Computed values

- SnB2CGe [Ima2], at p = 9 GPa: DFT-PBEsol calculated energy band gap 0.00 eV
- hafnium tungsten titanium carbide HfW2Ti5C8 [C2/m]: DFT-PBE calculated energy band gap 0.00 eV
- Si2CO6 [C2], under uniaxial strain of +2.4% in the [010] direction, other dimensions fixed: HSE06@PBE calculated energy band gap 8.28 eV
- Al8C4S3O [R3m], (0001)-plane biaxial strain: +0.5%: HSE06@PBE calculated energy band gap 1.28 eV
- Mg2HgS2Se [P3m1], on the lattice of Cd2HgS2Se: HSE03 calculated energy band gap 1.27 eV
- aluminum nitride AlN, at p = 3 GPa: DFT-PBE calculated energy band gap 4.13 eV; vs observed: AlN (wurtzite, P63mc) at ambient pressure: band gap = 6.2 eV (300 K, direct)
- hexagonal Cr2N: DFT-PBE calculated energy band gap 0.00 eV; vs observed: band gap = 0 eV (metallic, no gap)
- TlGaS2 [P3m1]: r2SCAN+D3(BJ) calculated energy band gap 0.78 eV; vs observed: TlGaS2 (monoclinic layered, C2/c): band gap = 2.55 eV (10 K)